Simulation summary

HSE06 run on nickel disilicide (space group I4/mcm, #140) finished: atomic volume = 12.1 Å^3/atom; vs observed: NiSi2 (Fm-3m): volume = 13.17 Å³/atom (diffraction)
LDA run on CdPb3TeSSe2 (space group Amm2) (remark: doubtful: it includes the strain energy of another functional's geometry) finished: ΔH_f = -0.42 eV atom⁻¹
HSEsol run on ZrPtIn (space group P6̄2m, #189) finished: frequency of the lowest Γ-point optical mode (negative values denote imaginary frequencies) = 77.04 cm-1
HSE06 run on AgAlO2 (space group P63/mmc), +1.5% biaxial strain in the (11-20) plane, other dimensions held finished: calculated lowest direct band-gap energy E_dir = 3.797 eV
SG4 run on TaNbZn (space group P4/nmm, #129) finished: atomic volume = 16.6 Å^3/atom
r2SCAN run on Ti₄NbCo (space group P4/mmm, #123) finished: atomic volume = 16.0 Å^3/atom
PBEsol run on Li₂LaYTe₄ (space group P2/m, #10) finished: ΔH_f = -1.32 eV atom⁻¹
HSE06 run on ordered Mg₀.₄Cd₀.₆S₀.₄Se₀.₆ (space group R3m, #160), on the lattice of Mg2Zn3S2Se3 finished: calculated lowest direct band-gap energy E_dir = 2.335 eV